Simulation summary

1. Na2MnSnS4 in No. 82: PET-OMat-S+D3(BJ) (machine-learned potential) (remark: doubtful: it relaxed to a cell whose proportions differ from the given one's by over 8%) elastic constant C11 67.65 GPa, elastic constant C12 32.33 GPa, elastic constant C13 28.30 GPa, elastic constant C33 20.11 GPa, elastic constant C44 14.06 GPa, highest zone-centre vibration of the computed cell 345.5 cm⁻¹
2. anatase HfO2: GW (G0W0 from PBEsol) computed smallest direct gap 6.743 eV [experiment: HfO2 (monoclinic, P21/c): smallest direct gap 5.61 eV (powder, 300 K, diffuse reflectance)]
3. Co4PdCu in No. 174, uniaxial strain ∥ [11-20]: +0.8%: r²SCAN net moment 1.28 μB per atom
4. Hg3Zn5S6Se2 in No. 156: PET-MAD-S 1.6 (machine-learned potential) elastic constant C44 18.40 GPa, Poisson's ratio (Hill average) 0.340, longitudinal speed of sound in a polycrystal 3.983 km/s, transverse speed of sound in a polycrystal 1.961 km/s, elastic Debye temperature 231.6 K
5. Au2NiIn in No. 139: optB86b-vdW density of states within about 0.2 eV of the Fermi level 0.493 states/eV per atom, mean Fermi velocity 7.755 10⁵ m/s
6. C8H7BrO2Ru in No. 2, at 6 GPa: vdW-DF2 computed band gap 2.12 eV
7. CdHg4Se2Te3 in No. 12: PET-MAD-S 1.6 (machine-learned potential) lowest optical phonon at the zone centre (negative if imaginary) -36.34 cm⁻¹
8. TaNb2W4Ti in No. 166: PBEsol lowest optical phonon at the zone centre (negative if imaginary) 110.2 cm⁻¹
9. Bi2CuAgO4 in No. 187, fixed Y2CuAgO4 cell: GW (G0W0 from PBE) computed band gap 0.81 eV
10. Cr3CP in No. 63: r²SCAN density of states within about 0.2 eV of the Fermi level 0.784 states/eV per atom, spin polarisation near the Fermi level 17.96 %, largest spin moment on one atom 1.290 μB
11. RbTaCl6 in C2/m: rSCAN (remark: doubtful: it includes the strain energy of another functional's geometry) energy of formation -1.81 eV per atom [experiment: RbTaCl6 (phase not stated): formation enthalpy -1363.9 kJ/mol (single crystal, 298 K)]
12. PtFe15 in No. 221, uniaxial strain ∥ [001]: -1%: PBEsol net moment 2.21 μB per atom
13. Ba2PdHg3Ga4 in P-4m2, on the lattice of Ba2PdAu3Ga4: HSE12s density of states within about 0.2 eV of the Fermi level 0.325 states/eV per atom
14. MgCu2SiTe4 in No. 121: HSE06 lattice constant a 6.151 Å, lattice constant c 11.85 Å, density 5.110 g/cm³, mean distance to the nearest neighbour 2.585 Å
15. KUF6 in No. 148: r²SCAN net moment 0.12 μB per atom
16. SrGeH6 in No. 225: HSE06 computed smallest direct gap 2.909 eV, shear modulus (Hill average) 12.95 GPa, Young's modulus (Hill average) 33.62 GPa, elastic constant C11 71.17 GPa, elastic constant C12 5.99 GPa, elastic constant C44 6.19 GPa
17. Cu2ZnPbS4 in No. 40: HSE06 (remark: doubtful: it includes the strain energy of another functional's geometry) energy of formation -0.34 eV per atom
18. WC2 in No. 166: PBEsol density of states within about 0.2 eV of the Fermi level 0.258 states/eV per atom, mean Fermi velocity 9.513 10⁵ m/s, shear modulus (Hill average) 99.58 GPa, Young's modulus (Hill average) 276.0 GPa, elastic constant C11 754.5 GPa, elastic constant C12 155.0 GPa
19. C7H5P in No. 7, uniaxial strain ∥ [010]: +0.5%: HSE06+D3 (remark: doubtful: the cell may not be fully relaxed) mean electron mass 2.21 electron masses
20. MnFe2CoNi in No. 42: PBEsol density of states within about 0.2 eV of the Fermi level 1.221 states/eV per atom, spin polarisation near the Fermi level 1.09 %, largest spin moment on one atom 2.282 μB
21. Ru2Cu3 in No. 166: r2SCAN+rVV10 energy of formation 0.14 eV per atom
22. Pb4O2TeSe in No. 38: SG4 volume 25.3 Å³ per atom
23. ordered HgSe0.8Te0.2 in No. 156, uniaxial strain ∥ [0001]: -1.5%: BEEF-vdW energy relative to the unstrained cell 1.123 meV/atom, uniaxial stress, positive in tension -0.710 GPa
24. Ba4Zn6TlSiSn8 in No. 121: r²SCAN density 6.628 g/cm³, mean distance to the nearest neighbour 2.930 Å, mean distance from the Si site to its 4 nearest neighbours 2.705 Å
25. USn3 in No. 123, (110) plane strained biaxially by +3%: SevenNet-0 (machine-learned potential) volume 25.5 Å³ per atom [experiment: unstrained USn3 (Pm-3m): volume 24.38 Å³/atom (diffraction)]
26. Ag2Ga2SSe3 in No. 1, P1-ordered, unlike-pair fraction 58%: r²SCAN energy relative to the C2 order 74.83 meV/atom
27. Hf3TiC2S2 in No. 187: AM05 density of states within about 0.4 eV of the Fermi level 0.237 states/eV per atom
28. KNbO3 in Amm2, +3% shear strain between [001] and [100]: revPBE0 (remark: doubtful: the cells may differ in a second way, such as a distortion that only some of them made, so their differences needn't come from the stated change) computed band gap 4.42 eV
29. Ba2SrScTi2O9 in No. 164: HSE06 (remark: without LO-TO splitting) top optical phonon 736 cm⁻¹
30. ScIr2Cd in No. 225: PBEsol (remark: without LO-TO splitting) top optical phonon 231 cm⁻¹
31. ZrGeSi4N8 in No. 82: GFN1-xTB (tight binding) (remark: doubtful: the cell is unstable against strain in DFT) shear modulus (Hill average) 51.53 GPa, Young's modulus (Hill average) 141.0 GPa, elastic constant C11 231.4 GPa, elastic constant C12 174.1 GPa, elastic constant C13 151.8 GPa, elastic constant C33 199.4 GPa
32. CrNi6Sn in P4/mmm, -1% uniaxial strain along [001]: PET-OMat-S (machine-learned potential) volume 12.0 Å³ per atom